DFT results

Calculations on Li₂S (lithium sulfide) (P6₃/mmc, #194) with r²SCAN+D4 yield a G-modulus of 26 GPa and a modulus of elasticity of 65 GPa.
Calculations on wurtzite aluminum phosphide with LDA yield a R(58.4 nm) from TDDFT of 4.6 %, a R(30.4 nm) from TDDFT of 0.16 %, a TD-DFT optical penetration depth δp at λ = 58.4 nm of 63.9 nm and a TD-DFT optical penetration depth δp at λ = 30.4 nm of 288.8 nm.
Calculations on a (1 1 0)-oriented surface of tetragonal pentamolybdenum trisilicide with r²SCAN yield a specific surface energy of 2.47 J/m2.
Calculations on the (211) surface of BaSbO3 (I4/m) with r²SCAN yield a specific surface energy of 0.45 J/m2.
Calculations on Mg3N2 (R-3m) with r²SCAN yield a computed direct gap Eg^dir of 0.41 eV. Measurements on Mg3N2 (Ia-3) find a band gap of 2.8 eV.
With HSE06, we obtain for Cs₂Sn₂Te₅ (C2/c, #15) a computed energy band gap of 1.65 eV.
With r²SCAN, we obtain for LiSbO3 (R3c) a ΔEf of -1.83 eV/atom.
Calculations on LiRu₂Os₃B₉ (P6̄2m, #189) with Meep, on r²SCAN yield a WGP ER (λ = 248 nm) of 33.3 dB and a transmission of the wire grid at 248 nm of 46 %.
With GGA-PBEsol, we obtain for PaSn₄ (I4/m, #87) a logarithmically averaged phonon energy ħω_log of 9.6 meV and a twice the first moment of the Eliashberg function α²F(ω) of 46 meV².
Calculations on Hf₆WO₆N₆ (R3̄, #148) with r²SCAN yield an average volume per atom of 11.6 Å³ per atom.
With r²SCAN, we obtain for WPtGa4 (F222) a G-modulus of 82 GPa and a modulus of elasticity of 211 GPa.
With r²SCAN+U, we obtain for γ-iron orthosilicate a computed energy band gap of 2.61 eV.
With r²SCAN, we obtain for Co₃Be₁₃Al₂ (I4̄m2, #119) an average volume per atom of 8.5 Å³ per atom.
With r²SCAN+rVV10, we obtain for Sb₂SeS₂ (Pnma, #62) a B0 of 30 GPa.
Calculations on Ti₂Nb₂Te (P4/nmm, #129) with r²SCAN+rVV10 yield a B0 of 73 GPa.
Calculations on pseudo-scheelite cesium perrhenate with r²SCAN yield a calculated density of 5.15 g/cm³, an energy relative to competing phases of -202 meV atom⁻¹ and an energy of cohesion of 5.32 eV/atom. In the lab, it shows a density of 4.99 g/cm³ (orthorhombic H0_4).
With r²SCAN, we obtain for a (101̄3)-oriented surface of ZrTiB₄ (P6/mmm, #191) a work function of 4.08 eV.
Calculations on Sn₂SiS₄ (Pnma, #62) with r²SCAN yield a calculated density of 3.60 g/cm³, an energy relative to competing phases of 44 meV atom⁻¹ and an energy of cohesion of 3.86 eV/atom. In experiments on Sn2SiS4 (monoclinic, P21/c), the density is 3.869 g/cm³ (X-ray density).
Calculations on a (1 1 1)-oriented surface of NdCrGeO₅ (Pbam, #55) with r²SCAN yield a specific surface energy of 1.60 J/m2.
Calculations on ZrGa₂ (Cmmm, #65) with r²SCAN yield a r2SCAN resistivity of a square wire of width 8 nm at 300 K of 30.0 uOhm cm.
Calculations on Ba2BiZnO6 (Fm-3m) with G0W0 from r²SCAN yield a Fermi-level band narrowing in r2SCAN-based single-shot GW of 3 %, an occupied quasiparticle bandwidth from one-shot GW on r2SCAN of 5.65 eV and a G0W0 quasiparticle weight at the Fermi level (r2SCAN starting point) of 0.52.
With r²SCANh, we obtain for LaWN₃ (lanthanum tungsten nitride) (R3c, #161) a magnetic moment of 0.00 μB/atom.
With r²SCAN, we obtain for CsAsP₂O₇ (C2, #5) a G-modulus of 11 GPa and a modulus of elasticity of 29 GPa.
With r²SCAN, we obtain for the (011) surface of α-SnSe (Pnma) a specific surface energy of 0.24 J/m2.